According to r2SCAN+rVV10 shifted to the HSE06 gap, BaAsS3 in P2_1/c has a refractive index at long wavelengths of 2.30, an electronic permittivity of 5.30, a refractive index at 589 nm of 2.43, a birefringence at long wavelengths of 0.075, a birefringence at 589 nm of 0.064 and a Abbe number of 12.
At the r2SCAN meta-GGA level, La2Au3Ga5 in Ibam shows a reflectance (450 nm) of 50 %, a reflectance (550 nm) of 52 %, a reflectance (633 nm) of 54 % and a reflectance (650 nm) of 54 %.
At the r2SCAN+rVV10 shifted to the HSE06 gap level, C8H16Au2N8Ni in C2/m shows a refractive index at long wavelengths of 1.82, an electronic permittivity of 3.32, a refractive index at 589 nm of 1.89, a birefringence at long wavelengths of 0.129, a birefringence at 589 nm of 0.194 and an onset of direct absorption at 1 per μm of 3.17 eV.
At the r2SCAN meta-GGA level, ScRu2Si2 in Pbcm shows a mean Bader basin volume (Sc) of 10.2 Å³, a mean Bader basin volume (Ru) of 18.3 Å³ and a mean Bader basin volume (Si) of 13.1 Å³.
At the r2SCAN+rVV10 level, GeP (germanium monophosphide) in Cmc2_1 shows a volume of 22 Å³ per atom. Experimentally, GeP (C2/m) has a volume of 20.75 Å³/atom (90 K, diffraction).
According to r2SCAN shifted to the HSE06 gap, K2Pb3F8 in C2/m has an onset of direct absorption at 1 per μm of 5.38 eV, a theoretical onset above band gap of 0.90 eV, an onset of direct absorption at 10 per μm of 5.84 eV, a direct absorption at 589 nm of 0.00 per μm and an efficiency of an ideal solar cell 0.5 μm thick by direct absorption of 0.0 %.
According to r2SCAN+U, fresnoite-type Na2VO(P2O7) has an energy of formation of -2.5 eV per atom.
According to r2SCAN+rVV10, Na3Ba2SrBiSb2 in Amm2 has a volume of 34 Å³ per atom.
At the r2SCAN meta-GGA level, Y3W2N6 in I4/mmm shows a states at Fermi level with spin-orbit coupling of 0.22 per eV per atom and a cohesive energy with spin-orbit coupling of 6.37 eV/atom.
According to r2SCAN meta-GGA, Ti3FeNi2 in P4/mmm has a shear modulus of 49.1 GPa, a Young's modulus of 133 GPa, a Poisson ratio of 0.36, a density of 6.59 g/cm³, a hydrostatic bulk modulus of 153 GPa and a universal anisotropy index of 0.22.
At the r2SCAN meta-GGA level, YSe (yttrium monoselenide) in P6_3/mmc shows a bulk modulus of 84 GPa. In experiments on YSe (Fm-3m), the bulk modulus is 82 GPa (powder, high-pressure energy-dispersive XRD).
According to r2SCAN meta-GGA, SrPd2Ag in R-3m has a plasma frequency of 3.35 eV, a rms Fermi velocity of 5.41 ×10⁵ m/s, a resistivity times mean free path of 25.9 ×10⁻¹⁶ Ω m², a lowest plasma frequency of 3.33 eV, a highest plasma frequency of 3.39 eV and a resistivity times mean free path along best axis of 25.0 ×10⁻¹⁶ Ω m².
At the r2SCAN meta-GGA level, Ca3Au2 in P4/mbm shows an energy of formation of -0.7 eV per atom.
At the r2SCAN meta-GGA level, La4GaGe3 in Pmm2 shows a field gradient Vzz (Ga) of -5.83 ×10²¹ V/m², a field gradient's asymmetry (Ga) of 0.91, a quadrupole coupling size (Ga) of 24.1 MHz and a highest NQR line (Ga) of 13.6 MHz.
At the r2SCAN meta-GGA level, LiZrPt in Cmcm shows a unscreened plasma energy of free electrons of 3.63 eV, a least unscreened plasma energy over polarisations of 3.18 eV, a lowest plasmon of 11.23 eV, a plasmonic quality −ε1/ε2 at 633 nm of 0.21, a sunlight absorbed by an opaque piece of 46 % and a daylight through a 10 nm film of 36 %.
According to r2SCAN + spin-orbit coupling, C13H13FN2OS in P-1 has a valence spin splitting of 0.00 meV, a valence spin splitting coefficient α of 0.00 eV Å, a conduction spin splitting of 0.00 meV and a conduction spin splitting coefficient α of 0.00 eV Å.